DFT results

## Y$_{3}$Al$_{2}$ [P4$_{2}$/mnm, tetragonal], (100) surface, t$_{film}$ = 12.4 Å
r²SCAN results
WF: 3.27 eV

## Na$_{2}$FBr [R$\bar{3}$m, rhombohedral]
PBEsol results
lattice parameter a: 3.747 Å
length of lattice vector c: 18.57 Å

## TaNbTe8 [P422], (100) surface, 13.0 Å film
PBEsol results
WF: 4.74 eV

## Ti$_{3}$WTe$_{6}$S$_{2}$, ultrathin sheet
r²SCAN results
theoretical band gap: 0.00 eV

## AuAg [R$\bar{3}$m, rhombohedral], (10$\bar{1}$0) surface, t$_{film}$ = 6.8 Å
PBE results
mean nearest-neighbour distance: 2.812 Å
geometric slab thickness excluding atomic radii: 5.169 Å
shortest interatomic distance d$_{min}$: 2.753 Å

## Sn4SSe2Te [Pm], sheet, 2 layers
rev-vdW-DF2 results
mean nearest-neighbour distance: 2.761 Å
vertical height h between the lowest and highest atoms: 20.50 Å
mean interlayer d-spacing: 11.64 Å

## Mo$_{2}$S$_{3}$Se [P2$_{1}$/m, monoclinic], ultrathin sheet, layer count 1
HSE06 results
theoretical minimum direct band gap: 2.152 eV

## PdSeS [P21/c]
PBEsol results
heat of formation: -0.29 eV atom⁻¹

## TiVFe$_{2}$ [P4/mmm, tetragonal], (110) surface, t$_{film}$ = 8.1 Å
PBE results
remark: doubtful
theoretical band gap: 0.00 eV

## Fe2CoNi [P4/mmm]
PBEsol results
density of states within about 0.2 eV of the Fermi energy: 1.169 states/eV per atom
Fermi-surface average of v$_{F}$: 2.490 10⁵ m/s
electron spin polarization in an energy window around E$_{F}$: -74.68 %
highest spin magnetic moment among all atomic sites: 2.714 μB

## Ga$_{2}$AsSb [P3m1, trigonal], neutral arsenic self-interstitial, 36-atom supercell
LDA results
remark: doubtful
total spin magnetic moment of the cell: 0.001 μB
highest spin magnetic moment among all atomic sites: 0.000 μB

## SnPtS2Se2 [Pm]
PET-MAD-S 1.6+D3(BJ) (machine-learned potential) results
volume per atom: 22.2 Å3/atom

## Si$_{2}$GeN$_{4}$ [P2$_{1}$/m, monoclinic], (010) surface, t$_{film}$ = 7.4 Å
PBEsol results
ionization energy: 5.87 eV

## Ti$_{2}$NbCN$_{2}$ [P$\bar{3}$m1, trigonal], (10$\bar{1}$0) surface, t$_{film}$ = 5.3 Å
optB88-vdW results
WF: 4.20 eV

## As4P3I3 [Cm], sheet, 4 layers
r²SCAN+D4 results
density of states within about 0.2 eV of the Fermi energy: 0.318 states/eV per atom

## CsSbF6 [R-3]
PBE results
volume per atom: 20.1 Å3/atom
measured: volume 18.62 Å³/atom (diffraction)

## Pb$_{3}$SeTe$_{2}$ [P$\bar{3}$m1, trigonal], (11$\bar{2}$0) surface, t$_{film}$ = 4.6 Å
PBE results
ionization energy: 4.77 eV

## GeO$_{2}$ [P4$_{3}$2$_{1}$2, tetragonal], (001) surface, t$_{film}$ = 7.3 Å
PBE results
mean nearest-neighbour distance: 1.743 Å
geometric slab thickness excluding atomic radii: 6.883 Å
shortest interatomic distance d$_{min}$: 1.661 Å

## AgCuSn [I4/mmm, tetragonal], (001) surface, t$_{film}$ = 18.9 Å
PBEsol results
γ$_{surf}$: 0.61 J m-2

## Fe$_{2}$Ni$_{3}$ [C2/m, monoclinic]
PBEsol results
net magnetic moment μ: 1.40 Bohr magnetons per atom
measured: Fe0.4Ni0.6 (alloy, Fm-3m): saturation moment per atom 1.45 μB

## GaAlN$_{2}$, (11$\bar{2}$0)-cut slab, slab thickness of about 8 Å
HSE06@PBE results
ionization energy: 6.58 eV

## Sc$_{2}$GaAl$_{3}$N$_{6}$ [C2/m, monoclinic]
PBE+D2 results
remark: doubtful: it includes the strain energy of another functional's geometry
heat of formation: -1.30 eV atom⁻¹

## In$_{2}$Ga$_{2}$AlP$_{5}$ [Cm, monoclinic], (010) surface, t$_{film}$ = 4.0 Å
PBEsol results
theoretical band gap: 1.83 eV

## Li$_{2}$TaNbO$_{6}$ [C2, monoclinic]
LAK results
average electron effective mass: 2.53 m0